Calculated properties

Formula & Symmetry & Case & Method & Remark & Result & observed \\
\hline
GaBNAs & P-6m2, no. 187 & - & PBE+D3(BJ) & - & Hill shear modulus 42.76 GPa; E_Hill 107.5 GPa; elastic tensor component C11 387.2 GPa; elastic tensor component C12 139.4 GPa; elastic tensor component C13 2.36 GPa; elastic tensor component C33 29.07 GPa & - \\
fluorite-type AuGa2 & - & +1.5% isotropic strain within the (001) plane & DFT (PBEsol) & - & ρ 9.815 g/cm^3; mean nearest-neighbor separation 2.645 angstrom; shortest Au–neighbor distance in the first coordination shell 2.645 angstrom; maximum first-shell bond length around gold 2.645 angstrom; lattice strain perpendicular to the (001) planes -1.945 % & - \\
ordered Hf0.25Zr0.5Ti0.25N & P4/mmm, no. 123 & - & DFT (r2SCAN) & - & B0 272 GPa & - \\
AlBNSb & R3m & - & DFT (LDA) & - & elastic tensor component C13 57.68 GPa; elastic tensor component C33 272.0 GPa; elastic tensor component C44 36.71 GPa; Poisson's ratio (Voigt–Reuss–Hill average) 0.287; polycrystalline P-wave velocity 6.285 km/s; speed of sound (shear waves, polycrystal) 3.437 km/s & - \\
B2 YZn & Pm-3m & - & DFT (r2SCAN) & - & V/N 22.7 A^3/atom & volume 22.56 Å³/atom (diffraction) \\
rock-salt scandium arsenide & - & +1% isotropic strain within the (001) plane & DFT (PBEsol) & - & ρ0λ along c 38.02 10⁻¹⁶ Ω m²; ΔE vs. the undeformed cell 2.807 meV per atom; average in-plane stress (σxx + σyy)/2 (tensile > 0) 2.225 GPa & - \\
Pb2SnSSe2 & I4mm & - & DFT (r2SCAN) & - & V/N 28.1 A^3/atom & - \\
InAuPdCu & P3m1, no. 156 & - & DFT (LDA) & - & N(E) within ~0.2 eV of EF 0.327 states/eV per atom; mean Fermi speed 8.148 10⁵ m/s & - \\
VCd3 & I4/mmm, no. 139 & using the VAl3 cell parameters & DFT (LDA) & - & N(E) within ~0.2 eV of EF 0.907 states/eV per atom; mean Fermi speed 2.729 10⁵ m/s; spin polarization near the Fermi level -4.79 %; largest on-site spin moment 0.992 Bohr magnetons & - \\
SrCd2Sb2 & P-3m1 & - & DFT (PBE) & doubtful & N(E) within ~0.2 eV of EF 0.030 states/eV per atom & - \\
CsMgBr3 (cesium magnesium bromide) & P6_3/mmc, no. 194 & - & DFT (PBEsol) & - & ρ 4.125 g/cm^3; mean nearest-neighbor separation 2.884 angstrom; length of lattice vector a 7.554 angstrom; unit-cell edge length c 6.467 angstrom; Mg-site bond length averaged over the 6 nearest neighbours 2.661 angstrom & - \\
wurtzite zinc oxide & - & under 8 GPa pressure & DFT (PBE) & - & V/N 11.7 A^3/atom & ZnO (P63mc) at ambient pressure: volume 11.80 Å³/atom (diffraction) \\
PbFCl-type SrFCl & - & - & DFT (LDA) & - & V/N 18.4 A^3/atom & volume 19.74 Å³/atom (diffraction) \\
Mo2AsP & P-6m2 & - & DFT (PBE) & - & V/N 15.4 A^3/atom & - \\
fluorite-type strontium chloride & - & +1% isotropic strain within the (001) plane & PBE+D3(BJ) & - & ΔE vs. the undeformed cell 1.378 meV per atom; average in-plane stress (σxx + σyy)/2 (tensile > 0) 0.778 GPa & - \\
ordered CsI0.25Br0.75 & Im-3m, no. 229 & - & DFT (PBEsol) & - & directionally averaged hole effective mass (harmonic mean) 0.855 m₀; Hill shear modulus 8.95 GPa; E_Hill 22.36 GPa; ω_max(Γ) of the simulation cell 86.62 cm⁻¹; CsBr–CsI mixing energy (Pm-3m endmembers as reference) 12.54 meV per atom; Poisson's ratio (Voigt–Reuss–Hill average) 0.248 & - \\